DFT results

* hexagonal AlCe3: B3LYP cell volume per atom 31.6 Å3/atom; vs lab value: volume 29.27 Å³/atom (diffraction)
* B33 ZrNi (Cmcm): HSE06 cell volume per atom 16.4 Å3/atom; vs lab value: volume 16.65 Å³/atom (diffraction)
* D022 TiAl3 (I4/mmm): LDA cell volume per atom 15.2 Å3/atom
* VAlTe2O8 (No. 14): LAK cell volume per atom 13.4 Å3/atom; vs lab value: volume 13.05 Å³/atom (298 K, diffraction)
* CdDyCsSe3 (No. 63): rVV10 cell volume per atom 31.9 Å3/atom; vs lab value: volume 31.00 Å³/atom (153 K, diffraction)
* GaTiCo2 (No. 225): GGA-PBEsol cell volume per atom 11.9 Å3/atom; vs lab value: volume 12.50 Å³/atom (diffraction)
* orthorhombic zinc germanium dinitride (No. 33): B3LYP cell volume per atom 11.7 Å3/atom; vs lab value: volume 11.40 Å³/atom (diffraction)
* Mg2Pb (Fm-3m): r²SCAN+D3 cell volume per atom 26.0 Å3/atom; vs lab value: volume 26.62 Å³/atom (diffraction)
* CeSn3 (Pm-3m): LDA cell volume per atom 24.4 Å3/atom; vs lab value: volume 26.14 Å³/atom (diffraction)
* Ag3CuS2 (I41/amd): optB88-vdW cell volume per atom 18.6 Å3/atom; vs lab value: volume 18.41 Å³/atom (diffraction)
* ordered GaSn0.5Ge0.5S3 (No. 43): HSE06+D3 (remark: D3 may have made this false; it relaxed far from the starting structure) cell volume per atom 23.1 Å3/atom; vs lab value: volume 23.79 Å³/atom (298 K, diffraction)
* H3PO4 (orthophosphoric acid) (No. 14): MACE-MPA-0 (a learned potential that was trained on PBE), at its own relaxed structure and not DFT's cell volume per atom 11.3 Å3/atom; vs lab value: volume 10.02 Å³/atom (diffraction)
* chalcopyrite zinc germanium diarsenide: revPBE cell volume per atom 24.0 Å3/atom; vs lab value: volume 22.40 Å³/atom (diffraction)
* NaB3O5 (P21/c): GGA-PBE cell volume per atom 11.6 Å3/atom; vs lab value: volume 11.12 Å³/atom (diffraction)
* Fe2BP3O12 (No. 176): rVV10 cell volume per atom 11.8 Å3/atom; vs lab value: volume 11.49 Å³/atom (293 K, diffraction)
* Os2CsO6 (No. 227): SCAN cell volume per atom 14.4 Å3/atom
* A15 IrV3: HSE06 cell volume per atom 13.2 Å3/atom; vs lab value: volume 13.70 Å³/atom (diffraction)
* diamond-cubic germanium: r²SCAN+rVV10 cell volume per atom 22.6 Å3/atom; vs lab value: volume 22.64 Å³/atom (298 K, diffraction)
* MgO (Fm-3m): revPBE cell volume per atom 9.9 Å3/atom; vs lab value: volume 9.35 Å³/atom (300 K, diffraction)
* ZnSO4·7H2O (No. 19): SCAN cell volume per atom 8.7 Å3/atom
* ZrSe3 (zirconium triselenide) (No. 11): GGA-PBEsol cell volume per atom 23.4 Å3/atom; vs lab value: volume 23.74 Å³/atom (diffraction)
* Ta2Tl4S11 (No. 2): GGA-PBE cell volume per atom 28.6 Å3/atom; vs lab value: volume 25.74 Å³/atom (diffraction)
* cubic thallium monoiodide: MS2 cell volume per atom 36.9 Å3/atom; vs lab value: volume 36.99 Å³/atom (diffraction)
* CsIO3 (caesium iodate) (No. 160): MS2 cell volume per atom 20.6 Å3/atom; vs lab value: volume 20.37 Å³/atom (296 K, diffraction)